r2SCAN+D3(BJ)-ATM run on tetragonal double perovskite Sr2CdWO6 (I4/m), at 6 GPa (remark: without LO-TO splitting) finished: maximum zone-center phonon frequency (no LO-TO splitting) = 875 1/cm; vs experiment: Sr2CdWO6 (P21/c) at ambient pressure: highest zone-centre phonon 824 cm⁻¹ (powder, Raman)
SevenNet-l3i5 (machine-learned potential) run on Pb5Sn3 (R3m) (remark: without LO-TO splitting) finished: maximum zone-center phonon frequency (no LO-TO splitting) = 131 1/cm
WC run on HgGaSe2 (R-3m) finished: computed VBM–CBM gap = 0.00 eV
PET-MAD-S 1.6 (machine-learned potential) run on Al2AsSb (R3m), +0.5% uniaxial strain along [11-20] finished: Tr(κ_L)/3 at 300 K = 37.89 W/(m K), lattice contribution to the thermal conductivity normal to the c axis at 300 K = 40.54 W/(m K), lattice contribution to the c-axis thermal conductivity at 300 K = 32.59 W/(m K), Tr(κ_L)/3 at 300 K with zero isotopic mass variance = 38.56 W/(m K)
hybrid DFT (HSE06) run on alpha-CuInSe₂, -1.6% axial strain in the [110] direction finished: computed VBM–CBM gap = 0.72 eV; vs experiment: unstrained CuInSe2 (chalcopyrite, I-42d): band gap 1.02 eV (approximate)
hybrid DFT (HSE06) run on W₂GaC (tungsten gallium carbide) (No. 160), +2.4% biaxial strain in (0001), no Poisson relaxation finished: lowest optical phonon frequency at Γ (imaginary shown as negative) = 98.80 1/cm
DFT (r2SCAN) run on Ba-Au-In compound Ba₂AuIn₃ (No. 8), +3% biaxial strain in (001), no Poisson relaxation finished: average nearest-neighbor distance ⟨d_NN⟩ = 3.189 Å, shortest In nearest-neighbour distance = 2.956 Å, longest In–neighbour distance in the first coordination sphere = 3.356 Å
PET-OMAD-S+D3(BJ) (machine-learned potential) run on Al1 Cl5 H2 (No. 1) finished: G_Hill = 5.44 GPa, Hill Young's modulus E_H = 12.93 GPa, Poisson's ratio from the Hill-averaged bulk and shear moduli = 0.189
HISS run on Nb3Ru (Fm-3m) finished: cell volume per atom = 16.3 Å3/atom
DFT (LDA) run on KMgBiBr₆ (potassium magnesium bismuth bromide) (No. 149) finished: Debye characteristic temperature from elastic data = 129.6 K
rMS-RPBEl run on Pd8 S1 Te1 (No. 81), ε_biax = -0.8% in the (001) plane finished: average DOS within approximately ±0.2 eV of the Fermi level = 0.471 states/eV per atom
DFT (LDA) run on Al4 In1 N2 P3 (No. 160), ε_biax = +3% in the (10-10) plane finished: cell volume per atom = 17.4 Å3/atom
RPA@r2SCAN run on Mo-Rh-Ir compound Mo₂RhIr (No. 47) (remark: doubtful: it includes the strain energy of another functional's geometry) finished: formation energy from the elements = -0.25 eV per atom
DFT (r2SCAN) run on HfGeO4 (I41/a) finished: cell length a = 4.854 Å, lattice constant c = 10.52 Å, mass density = 8.443 g/cc, average nearest-neighbor distance ⟨d_NN⟩ = 1.831 Å; vs experiment: a = 4.849 Å (scheelite, X-ray diffraction)
DFT (r2SCAN) run on spinel CdIn₂O₄ (No. 227) finished: Tr(κ_L)/3 at 300 K = 16.52 W/(m K), Tr(κ_L)/3 at 300 K with zero isotopic mass variance = 16.65 W/(m K)
GFN1-xTB (tight binding) run on wurtzite GaP (No. 186), ε_biax = +1% in the (11-20) plane finished: cell volume per atom = 22.9 Å3/atom; vs experiment: unstrained GaP (F-43m): volume 20.24 Å³/atom (diffraction)